Q: What does r2SCAN give for Ga1 O4 Ru1 (Cmmm, no. 65)?
A: The formation energy is -1.45 eV atom⁻¹.

Q: What does r2SCAN give for N1 O1 P1 (I212121, no. 24) (non-spin-polarized)?
A: The compression modulus is 58 GPa.
In the lab, N1 O1 P1 (cristobalite-type, I-42d) shows a bulk modulus of 59.8 GPa (single crystal, 298 K, fourth-order Birch-Murnaghan fit to 55 GPa, single-crystal X-ray diffraction).

Q: What does r2SCAN give for Co2 F9 K3 (P-3m1, no. 164)?
A: The density is 3.37 g/cm³, the decomposition energy ΔE_d (compound minus competing phases) is 38 meV/atom and the atomisation energy per atom is 4.02 eV atom⁻¹.

Task: estimate the r2SCAN result for La2 Mn2 O3 Se2 (I4/mmm, no. 139).
Answer: density 6.09 g/cm³, decomposition energy ΔE_d (compound minus competing phases) -7 meV/atom and atomisation energy per atom 5.64 eV atom⁻¹

Task: estimate the HSEsol result for La1 Rb1 S2 (R-3m, no. 166).
Answer: calculated energy gap 1.93 eV
Experiment gives La1 Rb1 S2 (R-3m) a band gap of 3.84 eV (doped, band edge in photoluminescence excitation).

Q: What does r2SCAN+rVV10 give for Ba1 K2 P6 (P6/mmm, no. 191)?
A: The formation energy is -0.67 eV atom⁻¹.

Task: estimate the HSE06 result for S10 Sn2 Te2 Zr5 (Cm, no. 8).
Answer: calculated smallest valence-to-conduction band separation at the same k-point 1.02 eV

Q: What does r2SCAN+D4 give for PI4Cl3 (P-1)?
A: The calculated energy gap is 1.39 eV.

Task: estimate the r2SCAN result for SrLaCl3 (Cmmm).
Answer: atomic volume 31.8 Å³/atom

Q: What does r2SCAN give for LiCaSn (P-6m2)?
A: The atomic volume is 25.0 Å³/atom.

Q: What does r2SCAN+rVV10 give for Cu1 Rb1 Te4 (P212121, no. 19)?
A: The atomic volume is 32.9 Å³/atom.

Task: estimate the r2SCAN result for Fe7 Pt1 (Im-3m, no. 229).
Answer: atomic volume 12.4 Å³/atom